| crystal | space group | system | expt. | theory | remark | result |
|---|---|---|---|---|---|---|
| bismuth nickelate (BiNiO3) | R3c, rhombohedral | - | - | PET-OMAD-S (machine-learned potential) | - | elastic constant C44 50.69 GPa; Poisson's ratio (Hill average) 0.345; longitudinal speed of sound in a polycrystal 4.662 km/s; transverse speed of sound in a polycrystal 2.269 km/s; elastic Debye temperature 340.2 K |
| Nb4CN3 | P-3m1, trigonal | - | - | PET-MAD-S 1.6 (machine-learned potential) | - | elastic constant C44 176.6 GPa |
| WRuCo6 | P-6m2, hexagonal | - | - | MACE-MPA-0 (machine-learned potential) | - | elastic constant C44 108.3 GPa |
| HfTi2N3 | I4/mmm, tetragonal | - | - | PET-MAD-S 1.6 (machine-learned potential) | - | elastic constant C44 111.2 GPa; Poisson's ratio (Hill average) 0.245; longitudinal speed of sound in a polycrystal 7.183 km/s; transverse speed of sound in a polycrystal 4.173 km/s; elastic Debye temperature 631.9 K |
| BiSb3S6 | R3m, rhombohedral | - | - | PET-OMat-S+D3(BJ) (machine-learned potential) | - | elastic constant C44 20.24 GPa |
| CdI2-type vanadium(II) chloride | P-3m1, trigonal | - | - | rVV10 | not the ground state | elastic constant C44 8.53 GPa; largest spin moment on one atom 2.457 μB |
| InGaAlSb3 | P3m1, trigonal | - | - | PBEsol | doubtful | elastic constant C44 22.48 GPa; Poisson's ratio (Hill average) 0.298; Vickers hardness (empirical estimate) 3.418 GPa; longitudinal speed of sound in a polycrystal 3.900 km/s; transverse speed of sound in a polycrystal 2.091 km/s; elastic Debye temperature 221.7 K |
| CsCl-type ScCd | - | - | - | r2SCAN | - | elastic constant C44 63.63 GPa; Poisson's ratio (Hill average) 0.285; longitudinal speed of sound in a polycrystal 4.539 km/s; transverse speed of sound in a polycrystal 2.489 km/s; elastic Debye temperature 295.6 K |
| Zn6SnO8 | Fm-3m | - | - | LDA | - | elastic constant C44 82.24 GPa; Poisson's ratio (Hill average) 0.329; longitudinal speed of sound in a polycrystal 6.081 km/s; transverse speed of sound in a polycrystal 3.071 km/s; elastic Debye temperature 472.1 K |
| Mg6GaSn | P4/mmm, tetragonal | - | - | SevenNet-0 (machine-learned potential) | - | elastic constant C44 5.83 GPa; Poisson's ratio (Hill average) 0.411; longitudinal speed of sound in a polycrystal 3.945 km/s; transverse speed of sound in a polycrystal 1.535 km/s; elastic Debye temperature 185.7 K |
| Cd3STe2 | P3m1, trigonal | - | - | PET-OMAD-S+D3(BJ) (machine-learned potential) | - | elastic constant C44 11.83 GPa; Poisson's ratio (Hill average) 0.370; longitudinal speed of sound in a polycrystal 3.436 km/s; transverse speed of sound in a polycrystal 1.559 km/s; elastic Debye temperature 168.8 K |
| Ti3Co3SiGe2 | P-62m, hexagonal | - | - | PET-OMat-S (machine-learned potential) | - | elastic constant C44 104.3 GPa |
| Cs6O2BrI | P4/mmm, tetragonal | - | - | SevenNet-0 (machine-learned potential) | - | elastic constant C44 6.66 GPa |
| Pb3HfZr2O9 | P3m1 | - | - | SevenNet-l3i5 (machine-learned potential) | - | elastic constant C44 36.66 GPa; Poisson's ratio (Hill average) 0.314; longitudinal speed of sound in a polycrystal 4.693 km/s; transverse speed of sound in a polycrystal 2.445 km/s; elastic Debye temperature 329.7 K |
| In3AlSbAs3 | P3m1, trigonal | - | - | PET-MAD-S 1.6 (machine-learned potential) | - | elastic constant C44 22.26 GPa; Poisson's ratio (Hill average) 0.297; Vickers hardness (empirical estimate) 3.888 GPa; longitudinal speed of sound in a polycrystal 4.132 km/s; transverse speed of sound in a polycrystal 2.219 km/s; elastic Debye temperature 241.5 K |
| β′-MgAg | - | - | C44 47.55 GPa (beta', single crystal, 300 K) | PBEsol | - | elastic constant C44 56.05 GPa; Poisson's ratio (Hill average) 0.309; longitudinal speed of sound in a polycrystal 4.316 km/s; transverse speed of sound in a polycrystal 2.269 km/s; elastic Debye temperature 290.0 K |
| TiAl3-type Pd3In | I4/mmm | started as I4/mmm (form 2) | - | PET-OMAD-S (machine-learned potential) | - | elastic constant C44 83.01 GPa; energy relative to the I4/mmm (form 1) structure -0.970 meV/atom; Poisson's ratio (Hill average) 0.360; longitudinal speed of sound in a polycrystal 4.441 km/s; transverse speed of sound in a polycrystal 2.079 km/s; elastic Debye temperature 278.6 K |
| TaSi5C6 | P3m1 | - | - | GFN1-xTB (tight binding) | doubtful: the cell is unstable against strain in DFT | elastic constant C44 75.27 GPa |
| boron phosphide (BP) | P63/mmc, hexagonal | - | BP (F-43m): Poisson's ratio 0.15 (polycrystal, derived from nanoindentation modulus and X-ray bulk modulus) | r2SCAN+rVV10 | - | elastic constant C44 7.09 GPa; Poisson's ratio (Hill average) 0.224 |
| lithium thiogallate (LiGaS2) | R-3m, rhombohedral | - | - | PET-OMat-S (machine-learned potential) | - | elastic constant C44 41.57 GPa; Poisson's ratio (Hill average) 0.194; longitudinal speed of sound in a polycrystal 5.876 km/s; transverse speed of sound in a polycrystal 3.622 km/s; elastic Debye temperature 464.7 K |
| Co2NCl | P-4m2, tetragonal | - | - | PBEsol | - | elastic constant C44 13.08 GPa; Poisson's ratio (Hill average) 0.390; longitudinal speed of sound in a polycrystal 5.490 km/s; transverse speed of sound in a polycrystal 2.333 km/s; elastic Debye temperature 341.3 K |
| NbCoAl2 | I-4m2 | - | - | MACE-MPA-0 (machine-learned potential) | - | elastic constant C44 47.38 GPa; Poisson's ratio (Hill average) 0.401 |
| Al5PSb4 | R3m, rhombohedral | - | - | PET-OMAD-S (machine-learned potential) | - | elastic constant C44 25.27 GPa |
| bismuth thiophosphate (BiPS4) | I-4, tetragonal | - | - | PET-OMAD-S+D3(BJ) (machine-learned potential) | - | elastic constant C44 19.26 GPa; Poisson's ratio (Hill average) 0.322; longitudinal speed of sound in a polycrystal 3.797 km/s; transverse speed of sound in a polycrystal 1.945 km/s; elastic Debye temperature 232.4 K |